Computed values

Within DFT-HSE06, Cd2 Se3 Zn1 (#44) is found to have a calculated band gap of 1.71 eV. In the lab, Cd2 Se3 Zn1 (alloy, P63mc) shows a band gap of 1.99 eV (295 K, photoluminescence).
Within DFT-r2SCAN, the La1 O1 Sn1(101) surface (#129) is found to have a surface energy of 0.67 J/m2.
Within DFT-HSE06, Pb2P2O7 (P-1) is found to have a calculated least direct gap of 5.04 eV, a density of 6.08 g/cm³ and an energy above competing phases of -14 meV/atom. Measurements on it find a density of 6.52 g/cm³.
Within r2SCAN+rVV10, a neutral Te vacancy in CdGaSbTe (R3m) is found to have a change of the net moment by a vacancy of 0.00 μB.
the L21 Cu<sub>2</sub>ZrAl(221) surface was studied in DFT-r2SCAN, where its work function equals 3.75 eV.
Within the study of a defect (r2SCAN, along one configuration coordinate), an antimony-on-selenium substitution in Al4 C2 S1 Se1 (#82) is found to have a width of the defect's emission band at half its height, at 300 K of 0.33 eV and a defect's Huang-Rhys factor of 4.7.
The (110) surface of chalcopyrite LiGaTe2 (I-42d) was studied in the study of adsorption in HSE06+D4 (starting from r2SCAN's structures), where its adsorption energy of H by HSE06+D4 equals 0.79 eV.
Ce4Te3 (I-43d) was studied in r2SCAN+rVV10, where its largest atomic moment equals 1.34 μB, its magnetisation equals 0.00 T, its size of the spin polarisation at Fermi level equals 0.00 % and its lead of parallel spins over the best other order equals -39 meV per magnetic atom.